Computed values

At the GW (G0W0@HSE06) level, BaPbSnO$_4$ in Cmc2$_1$ shows a calculated band gap of 4.46 eV.

According to HSE06, Ag$_{13}$In$_3$ in Amm2 has a calculated band gap of 0.00 eV.

At the TPSS level, Ir$_3$AgCu$_2$ in P3m1 (+1% (10-10) biaxial strain) shows a density of states N(E) averaged over approximately E$_F$ ± 0.2 eV of 0.834 states/eV per atom.

At the PBEsol level, CsSrBi in P4/nmm (P = 3 GPa) shows a hole effective mass m$_h$* harmonically averaged over directions of 0.633 m₀ and a median photon energy hν for optical transitions of 3.242 eV.

According to MACE-MPA-0 (machine-learned potential), MgTiO$_3$ in P4mm (remark: without LO-TO splitting) has a highest-frequency Γ mode without LO–TO splitting of 847 cm⁻¹. Experimentally, MgTiO3 (R-3) has a highest zone-centre phonon of 714 cm⁻¹ (powder, 293 K, Raman spectroscopy).

At the r2SCAN level, ordered Hf$_{0.75}$Zr$_{0.25}$O$_2$ in P-4m2 (-1% (001) biaxial strain) shows a V/N of 10.9 A^3/atom.

According to r2SCAN, Cd$_2$ZnGe$_2$O$_7$ in P-42$_1$m has a density of 5.674 g/cm³, an average distance from each atom to its closest neighbor of 1.862 Å, an a-axis length of 7.959 Å, a c-axis length of 5.058 Å and an average nearest-neighbor distance at the 8-coordinate Cd site of 2.560 Å.

At the optB88-vdW level, Ag3 Bi1 K1 Rb2 Sb1 in No. 160 shows a hole effective mass m$_h$* harmonically averaged over directions of 0.743 m₀.

According to PET-OMat-S (machine-learned potential), CuCN2 in P63/mmc has an elastic constant C$_{11}$ of 61.60 GPa, an elastic constant C$_{12}$ of 134.0 GPa, an elastic constant C$_{13}$ of 80.95 GPa, an elastic constant C$_{33}$ of 336.8 GPa and an elastic constant C$_{44}$ of 12.17 GPa.

According to GAM, Ba$_2$CuO$_2$ClBr in I4mm has a density of states N(E) averaged over approximately E$_F$ ± 0.2 eV of 0.158 states/eV per atom.

At the BEEF-vdW level, LaPd$_2$Ga in P6$_3$/mmc shows a ΔH$_f$ of -0.83 eV/atom.

At the PBEsol level, MnRu$_2$Co$_3$ in C2/m (remark: doubtful) shows a density of states N(E) averaged over approximately E$_F$ ± 0.2 eV of 1.417 states/eV per atom, a degree of spin polarisation around E$_F$ of 0.13 % and a maximum site-projected spin moment of 0.949 Bohr magnetons.

At the HSE06 level, Zn$_2$GaMg in Pmma (-1% [001] uniaxial strain) shows a V/N of 17.0 A^3/atom.

At the r2SCAN level, SiGe$_3$N$_4$O$_2$ in P1 (+3% (001) biaxial strain) shows an average of the two in-plane principal stresses (tension taken as positive) of 7.111 GPa.

At the r2SCAN level, Zr$_3$Ni$_4$Ge$_2$Si$_2$ in Immm (+3% (010) biaxial strain) shows a V/N of 15.1 A^3/atom.

According to r2SCAN, calcite-type InBO3 in R-3c (+2% uniaxial strain along [1-100]) has a V/N of 10.6 A^3/atom. Measurements on unstrained InBO3 (R-3c) find a volume of 10.36 Å³/atom (296 K, diffraction).